With transition-state theory on optB88-vdW//r²SCAN+rVV10, we obtain for WCl5 adsorbed on a full inhibitor layer of acetylacetone (enol) (bound by Hacac → C5H7O2* + ½ H2; 2.7 per nm²), less one molecule per cell, on bare W(110) slab (1.48 nm² cell) (remark: not checked against measurements; with estimated vibrations) an Arrhenius activation energy Ea,des for desorption of the intact molecule, T = 400 °C of 5.41 eV, a log10 k_des (k_des in s⁻¹) for desorption of the intact molecule at 250 °C of -34.6, a log10 k_des (k_des in s⁻¹) for desorption of the intact molecule at 400 °C of -22.9 and a log10 k_des (k_des in s⁻¹) for desorption of the intact molecule at 550 °C of -15.6.
With PBEsol (partly with r²SCAN force constants) + T-matrix, we obtain for O on C's site in C (space group Fd-3m) (charge -2) (remark: not checked against measurements; from a small supercell, whose images affect the defect strongly) a frequency of resonant phonon scattering of 7.7 THz.
With HSE06//r²SCAN+rVV10, we obtain for the reaction H(surface) + HCl(g) → Cl(surface) + H2(g) on Si(111) with one H on every top Si atom after H→Cl exchange of 7.8 per nm² (1.15 nm² cell) (remark: r2SCAN+rVV10 missed its lab check on metals) a ΔEr averaged over coverage from 0 to this value of -0.57 eV and an interval-averaged reaction energy (coverage from 5.2/nm² to the current coverage) of -0.48 eV.
Calculations on the gas-phase protolysis MoO2Cl2 + N2H4 → MoO2(NH2NH)Cl + HCl with PBE0-D3(BJ)//ωB97X-D3(BJ) (remark: the same calculation in ωB97M-V missed its lab check on transition metals' reaction enthalpies) yield an enthalpy change from reactants to products at 298 K of 14.0 kJ mol⁻¹.
Calculations on an In atom (bonded to 5 O and 1 H; to 5 O without the defect; 1.91 Å from the defect) at interstitial H (charge -1; as H on metal; nearest metals Zn at 1.8 Å, In at 1.9 Å, Ga at 2.7 Å, In at 3.2 Å and Ga at 3.2 Å) in In-Ga-Zn oxide (amorphous, 1:3:2 metal atomic ratio) with LAK on r²SCAN geometries (remark: such values missed their lab check, which had only other elements; a learned potential made the glass; usually not the lowest form at this charge) yield a quadrupole coupling constant C_Q of ¹¹⁵In of 296 MHz.
Calculations on gaseous NFBr⁺ (singlet, cation of: bromofluoronitrogen) with ωB97X-D3(BJ) yield a ZPE correction of 0.154 eV.
Calculations on Ru at the Σ13 (510)[001] symmetric tilt grain boundary in bcc Mo (substituting for Mo, 1.32 solute atoms per nm²) with LAK + Landauer transport (remark: the same calculation in r2SCAN missed its lab check on pure metals' clean boundaries; may not be converged) yield a RA_doped − RA_clean of -0.015 fΩ m², a RA of 0.610 fΩ m², a mean probability of electron backscattering at the interface of 42.1 % and a specific Landauer conductance (per unit area) of 0.6900 ×10¹⁵ S/m².
Calculations on ZrCl4 on hydroxylated bixbyite In2O3(111) with 3.4 bridging OH per nm² (coverage 0.56 per nm², intact) with r²SCAN+rVV10 (remark: at best metastable, as a reacted form is lower in r2SCAN+rVV10; a bond of the surface opens) yield a length of the shortest adsorbate-to-surface Cl-In bond of 2.67 angstrom, a length of the shortest adsorbate-to-surface Zr-O bond of 2.03 angstrom, a shortest donor-H-to-acceptor distance in O-H···Cl hydrogen bonds from the surface of 2.44 angstrom and a largest Δd(Zr-Cl) on adsorption of 0.267 angstrom.
Calculations on the dissociation of gaseous RhCl4⁺ into RhCl3 and Cl⁺ with ωB97M-V//ωB97X-D3(BJ) (remark: not checked against measurements; a ground state's spin is unsure) yield a 0 K dissociation energy of 4.76 eV.
With r²SCAN+rVV10 on rev-vdW-DF2 geometries, we obtain for an ordered monolayer of the carboxylic acid C7H6O2 (R-COOH → RCOO* + H*, R = phenyl, H* on a surface anion) on pristine m-HfO2(001) (2.53 molecules per nm², 2 per cell) (remark: not checked against measurements; includes a rearrangement of the surface) a SAM formation energy per molecule vs the unfunctionalized surface and gas-phase precursor (negative if exothermic) of -3.28 eV.
With r²SCAN ΔSCF, we obtain for an O atom (bonded to 1 Ti at 1.89 Å and 2 Hf at 2.06 to 2.26 Å; 1.9 Å into the amorphous HfO2 from the electrode's outer plane) in a stack of TiN(001)–amorphous HfO2–TiN(001) junction with O added at an areal density of 5.2 nm⁻² (remark: atoms' shifts narrowly missed their lab check; one small model of the interface; the stack has a lower, rebuilt form; the shift's zero is unsure by a few tenths of an eV) an EB − ⟨EB⟩ for O 1s (average taken in amorphous HfO2, 3–5.5 Å from the metal) of 0.05 eV.
Calculations on a single gas-phase pair of neutral La and Bi atoms (lowest electronic state found, spin-unrestricted) with scalar-relativistic r²SCAN yield a ⟨S**2⟩ at r = 2.6 Å of 0.00.
With r²SCAN on PBEsol geometries, we obtain for amorphous TiAl (melt-quenched) (remark: a learned potential made the glass) an approx. PDOS_Ti(EF)/ΣPDOS(EF) of 96 % and an approx. PDOS_Al(EF)/ΣPDOS(EF) of 4 %.
Calculations on the gas-phase ion-pair formation e⁻ + Co(NH2)(chd) → Co(chd)⁺ + NH2⁻ + e⁻ (chd: 1,3-cyclohexadiene) with r²SCAN-D4//ωB97X-D3(BJ) (remark: not checked against measurements; a ground state's spin is unsure) yield a 0 K thermochemical threshold energy of 8.97 eV.
Calculations on CrB-type CaSi (space group Cmcm) with PBEsol + Boltzmann transport (remark: the same calculation in r2SCAN missed its lab check) yield an electrical resistivity due to phonon scattering at 295 K, current along a of 36.1 uOhm cm, a ρph along the b axis at 295 K of 54.1 uOhm cm, a c-axis phonon-limited resistivity at 295 K of 20.2 uOhm cm and a direction-averaged phonon-limited resistivity at 295 K of 31.3 uOhm cm.
With rev-vdW-DF2//r²SCAN+rVV10, we obtain for SiH3Cl adsorbed on amorphous Al2O3 with 7.2 OH per nm² (coverage 0.90 per nm², intact) (remark: not checked against measurements; one small patch, and a learned potential made the glass; the surface is metastable, as it has a lower form; a bond of the surface opens) an adsorbate binding energy Eb (more negative = stronger binding) of -0.91 eV.
With LC-ωPBE-D3(BJ)/SMD//B3LYP-D4, we obtain for the hydrolytic cleavage of the Si-Si bond of SiH2(SiH3)-SiH3 in liquid water (cluster model for Si) (3 further explicit waters, in pure water, an alternative to the lowest path found, direct path with no adduct) (remark: this method missed its lab check) a ΔG‡(25 °C, largest rise from reactants or any earlier minimum) of 149.0 kJ mol⁻¹.
Calculations on an oxygen monovacancy adjacent to a gallium substitutional on germanium in argutite (GeO2) (charge +1, atom: Ga with 5 O at 1.83 to 1.93 Å, part of the defect) with HSE06 ΔSCF on r²SCAN geometries (remark: such values missed their lab check, which had only other elements) yield a Ga 2p core-level shift with respect to Ga_Ge in the -1 charge state of 1.25 eV.
Calculations on the reaction Al(acac)2* + F* → Al vacancy + AlF(acac)2(g) at a top Al atom (originally bonded to 5 F) on AlF3 in the amorphous phase (1.39 nm² cell) with r²SCAN+rVV10 (remark: not checked against measurements; crowded by its periodic images; one site of one small amorphous model) yield a desorption energy of the volatile etch product of 4.33 eV.
With r²SCAN+rVV10, we obtain for one Mo adatom on free-standing monolayer 1H-MoS2 with three vacant S columns around one ring (remark: not checked against measurements; leaving the opening costs more) a penetration barrier through the sheet from the landing site of 1.91 eV.
With r²SCAN+rVV10 in VASP, we obtain for pseudomorphic W on Mg(0001) (remark: this method missed its lab check on wetting) a mean adatom binding energy in the first ML, gas-phase atom reference (positive = bound) of 5.03 eV and an energy per atom to bury the first monolayer beneath the top substrate layer of -1.19 eV.
Calculations on the gas-phase dissociation Si(OH)2(OEt)2⁺ → Si(OH)(OEt)2⁺ + OH with ωB97M-V//ωB97X-D3(BJ) (remark: not checked against measurements) yield a 0 K dissociation energy of 2.37 eV.
With DLPNO-CCSD(T)/CBS//B3LYP-D4 plus ωB97M-V/SMD solvation, we obtain for the aqueous cleavage of the Si-N bond of Si(NH2)2F-NHSiH3 (a cluster model of silicon nitride) by acid hydrolysis with H3O⁺ (2 further explicit waters, etchant at 1 mol/L, associative path) (remark: this method missed its lab check; the change with temperature is unreliable; probably overstates the barrier, as another protonated group would leave first; another path, with a much lower barrier, may be taken instead; ωB97M-V's Si-N barriers are far below those from measured etch rates) a lg(k/s⁻¹) per bond from Eyring theory at 80 °C and c(etchant) = 1 mol/L of 4.4 and a lg(k/s⁻¹) per bond from Eyring theory at 160 °C and c(etchant) = 1 mol/L of 5.7.
With r²SCAN+rVV10, we obtain for Cd-doped tetragonal (P42/nmc) HfO2 with Cd on 6.25% of cation sites and compensating vacancies on 3.12% of O sites (stress-free, one quasi-random Hf30Cd2O62 cell) (remark: the tetragonal cell is distorted, and is tetragonal only on average) a Bader charge of Cd (average) of 1.36 e, a Bader charge of Hf (average) of 2.73 e and a Bader charge of O (average) of -1.37 e.
Calculations on carbon at an interstitial site in wurtzite AlN (charge 0, spin 1, about Cs symmetry, nucleus: N with 4 Al at 1.88 to 1.92 Å, 2.9 Å from the atom with the most spin) with HSE06 (remark: the ground state is unsure) yield an isotropic part of the nitrogen-14 hyperfine tensor of 7.76 MHz, a ¹⁴N dipolar HFCC A_dip (A∥ = A_iso + 2A_dip) of 1.14 MHz, an e²Qq/h (¹⁴N) of 0.15 MHz, a η of 0.13, a spin-up minus spin-down electron count in the atom's Voronoi cell of 0.046 electrons and a net s-electron spin within the atom's projector augmented-wave sphere of 0.005 electrons.
With HSE06 on r²SCAN+rVV10 geometries, we obtain for a two-dimensional NbOCl2 monolayer with the NbOI2-type lattice (at +2% strain along the metal-oxygen chain axis with the other axis held, relaxed from a polar start) (remark: not checked against measurements) an in-plane 2D electric polarization of 196 pC/m and a Z_eff per metal atom over its polar displacement of 8.9 e.
With r²SCAN+rVV10, we obtain for the etch step (*CH2)(*O)2SiF + HF(g) + NH3(g) → (*CH2)(*O)SiF2 + *OH + NH3(g) (HF breaking the Si-O back bond, with NH3 as the proton's relay; CH2 in place of one of the site's O neighbours) on OH-terminated SiO2(101) (α-cristobalite, single silanols, 4.9 OH nm⁻²) (1.63 nm² cell) (remark: this method missed its lab check on barriers; a better way to the gas may need less; a lower adsorbed state, with the proton already passed, may exist) an overall Ea (max. rise from any state to a later one, incl. desorption) of 1.66 eV.
Calculations on NH2⁻ formation from gaseous TeCl(NH2) by electron-induced ion-pair dissociation, leaving TeCl⁺ with r²SCAN-D4//ωB97X-D3(BJ) (remark: not checked against measurements) yield a 0 K thermochemical threshold energy of 10.48 eV.
Calculations on a short-circuited Al(110)/Hf0.5Zr0.5O2(001)/Al(110) capacitor with a polar Pca2_1 film (8 cation planes thick, ordered alloy, fcc Al strained to fit the film, abrupt single-domain model, polarization counted from cubic fluorite) with TASK on r²SCAN+rVV10 geometries (remark: the same calculation in r2SCAN+rVV10 missed its lab check; the electrode is strained by up to 6.9%; an electrode reconstructed; includes any change in the interface's bonding) yield an electron barrier change ΔΦn upon polarization switching (away from the electrode minus toward it) of -0.33 eV.
Calculations on D022 Ni3V with r2SCAN yield an a-axis lattice constant of 3.489 angstrom and a c-axis lattice parameter of 7.132 angstrom. Experimentally, it has a = 3.543, c = 7.221 Å.
Calculations on the gas-phase dissociation MoO(Me-amd) → Mo(Me-amd) + O (Me-amd: N,N'-dimethylacetamidinato) with ωB97M-V//ωB97X-D3(BJ) (remark: not checked against measurements) yield a BDE at 0 K of 7.07 eV.
With LDA, we obtain for monoclinic Hf0.5Zr0.5O2, space group P21/c, doped with lanthanum (6.25% of cation sites) and containing 1.56% compensating oxygen vacancies (stress-free, one quasi-random Hf15Zr15La2O63 cell) (remark: not checked against measurements) a one third of the trace of the optical dielectric tensor of 5.13.